Formula	Space group	Case	measured	Theory	V/N [Å^3/atom]
TaNb3VN5	R3m	-	-	DFT (r2SCAN)	10.3
PbHgLa2Si2	Imm2	-	-	DFT (PBEsol)	25.2
rock-salt YSb	Fm-3m	-	volume 29.28 Å³/atom (diffraction)	LAK	31.1
MoZr3Hf2N6	Cm	-	-	PET-OMat-S (machine-learned potential)	11.6
cotunnite-type SrH2	Pnma	-	volume 14.93 Å³/atom (293 K, diffraction)	SevenNet-0 (machine-learned potential)	14.9
SiSn	R-3m	-	-	GFN1-xTB (tight binding)	26.5
In3As2Sb	Imm2	-	-	PET-OMat-S (machine-learned potential)	31.8
W	Im-3m	-	volume 15.85 Å³/atom (diffraction)	r2SCAN+rVV10	15.7
AlCaLiP2	Pmmm	-0.75% biaxial strain in the (001) plane	-	PET-MAD-S 1.6 (machine-learned potential)	23.6
WN	P6_3mc	at 8 GPa	WN (P-6m2) at ambient pressure: volume 10.23 Å³/atom (diffraction)	DFT (PBE)	11.5
Zn6MoV	P4/mmm	+2.4% biaxial strain in the (100) plane	-	PET-MAD-S 1.6 (machine-learned potential)	14.0
GaAlAsBi	I2_12_12_1	+2% biaxial strain in the (001) plane	-	MACE-MPA-0 (machine-learned potential)	28.5
Zn8S5Se3	P3m1	+1% uniaxial strain along [1-100]	-	Stillinger-Weber (force field)	21.0
MgZn2In2O6	R3m	+2.4% biaxial strain in the (0001) plane	-	MACE-MPA-0+D3(BJ) (machine-learned potential)	13.4
Mn2FeCo	Pmm2	-1% uniaxial strain along [001]	-	MEAM (force field)	11.7
ordered Sn0.1Si0.4Ge0.5	R3m	-2% biaxial strain in the (11-20) plane	-	MACE-MPA-0 (machine-learned potential)	22.5